* arsenic dioxide (AsO2) in Pnma: r2SCAN+D3(BJ) ΔEf -1.29 eV atom⁻¹ [measured: As2O4 (phase not stated): formation enthalpy = -176 kcal/mol (298 K)]
* Ru2PtGa4 in I4/mmm, neutral Ru-on-Ga antisite, 28-atom cell: r2SCAN average outward displacement of the defect's nearest neighbors 0.075 angstrom, max. displacement of host atoms 0.203 angstrom
* lead hafnate (PbHfO3) in R-3c: HSE06 theoretical Eg 3.83 eV [measured: PbHfO3 (perovskite, Pbam): band gap = 3.4 eV (optical measurement)]
* Fe2Pd8Al in C2/m: HSE06 theoretical Eg 0.00 eV
* NbCoCuIn intermetallic in F-43m, (110) facet, 10.8 Å film: MACE-MPA-0 (machine-learned potential) (remark: doubtful: this method may have relaxed the cell to another structure than the given one) E_surf 1.36 J m⁻²
* PtCu2 intermetallic in I4_1/amd: MS-PBEl average DOS within approximately ±0.4 eV of the Fermi level 0.532 states/eV per atom
* Sc2PdPt8Bi intermetallic in Cm, close pair: BEEF-vdW (remark: doubtful: it includes the strain energy of another functional's geometry) pair binding energy (negative = bound) -0.240 eV
* Ta2Pd4Au3 intermetallic in C2/m, (100) facet, 8.4 Å film: LDA (remark: doubtful: it includes the strain energy of another functional's geometry) E_surf 2.66 J m⁻²
* Ga1 In7 Se4 Te4 in Pm: HSE06+D3(BJ) theoretical largest gap near EF 0.791 eV, theoretical gap between the highest occupied and lowest unoccupied levels 0.791 eV
* RbVBr3 in P63/mmc: SevenNet-0 (machine-learned potential) ΔEf -1.34 eV atom⁻¹
* TiAgIn intermetallic in P6_3/mmc, (11-20) facet, 4.6 Å film: r2SCAN+D3(BJ) electron work function 4.37 eV
* C3 Mo4 Si1 in Pmm2, neutral interstitial N atom (N_i), 32-atom cell: r2SCAN max. displacement of host atoms 0.676 angstrom
* Sc3Cu2Ga9 in Immm, neutral Cu vacancy, 42-atom cell, from the pure elements: SevenNet-0 (machine-learned potential) defect formation energy 0.25 eV
* FrSnAs (francium tin arsenide) in P6_3mc, (10-10) facet, 3.7 Å film: HSE06 theoretical Eg 0.93 eV
* HfSn3O8 in P2, F substituting for O (site 4 of 4), 1 in 16: r2SCAN theoretical largest gap near EF 2.504 eV, theoretical gap between the highest occupied and lowest unoccupied levels 0.000 eV
* monoclinic sodium nickel oxide, (100) facet, 10.0 Å film: PET-OMat-S (machine-learned potential) E_surf 1.06 J m⁻²
* germanium disulfide (GeS2) in I-42d: DD-r2SCANH theoretical largest gap near EF 4.325 eV, theoretical gap between the highest occupied and lowest unoccupied levels 4.325 eV [measured: GeS2 (amorphous, glass): optical gap = 3.2 eV (approximate)]
* Sc6Pt4AlGa intermetallic in C2/m: PBEsol average DOS within approximately ±0.4 eV of the Fermi level 0.595 states/eV per atom, Sc3Pt2Al–Sc3Pt2Ga mixing energy (Immm endmembers as reference) 0.911 meV per atom
* La2IrPt3Si4 (lanthanum iridium platinum silicide) in P-4m2, neutral interstitial C atom (C_i), 40-atom cell: r2SCAN+SOC average DOS within approximately ±0.4 eV of the Fermi level 0.416 states/eV per atom
* Ba5InAl5 intermetallic in P-6m2, Sn at the Al position (Sn_Al) (4-fold site), 1 in 15: PBEsol average DOS within approximately ±0.4 eV of the Fermi level 0.652 states/eV per atom
* Ca1 Mo1 O5 Si1 in C2/c, In at the Si position (In_Si), 1 in 4: r2SCAN length of lattice vector a 6.769 angstrom, unit cell dimension b 8.924 angstrom, c 7.275 angstrom, mean dopant–neighbour distance over the 4 closest atoms 2.012 angstrom, per-atom volume change ΔV/V0 3.417 %
* LaYO2Te in I4mm: PBEsol volume per atom 20.1 Å³/atom
* RuCo2Ni2Al5 in Cm, (11-20) surface, 6.1 Å film: HISS average DOS within approximately ±0.2 eV of the Fermi level 0.254 states/eV per atom, electron spin polarization in an energy window around EF 0.60 %, maximum local spin moment 1.758 μ_B
* C2 Si1 Ta1 in Cm, (010) facet, 8.1 Å film: r2SCAN average DOS within approximately ±0.2 eV of the Fermi level 0.368 states/eV per atom
* SrGaSi (strontium gallium silicide) in P-6m2, (11-20) facet, 22.9 Å film: HSE12s average DOS within approximately ±0.2 eV of the Fermi level 0.285 states/eV per atom
* Mo4Co3 in Cmmm: r2SCAN+rVV10 average DOS within approximately ±0.4 eV of the Fermi level 1.005 states/eV per atom
* MgNi2Al intermetallic in Fm-3m, (110) facet, 10.3 Å film: PBEsol electron work function 4.33 eV
* Fr2WBr6, (111) film, about 12 Å thick (on the ordered crystal's own axes): r2SCAN electron work function 3.99 eV
* Li2OsCl6 (lithium osmium chloride) in R-3, two-dimensional structure, 1 layer: TM magnetic moment 0.22 μB/atom
* Mg9Si5 (magnesium silicide) in P6_3/m, Al at the Si position (Al_Si) (site 2 of 3), 1 in 10: PBEsol+D3 (remark: doubtful: it includes the strain energy of another functional's geometry) energy of substitution 0.73 eV
* Cr1 La1 O1 Se2 in C2/m: HSE06 magnetic moment 0.60 μB/atom
* InGeGaTe3 in P3m1, neutral Te interstitial, 24-atom cell: PBEsol max. displacement of host atoms 0.933 angstrom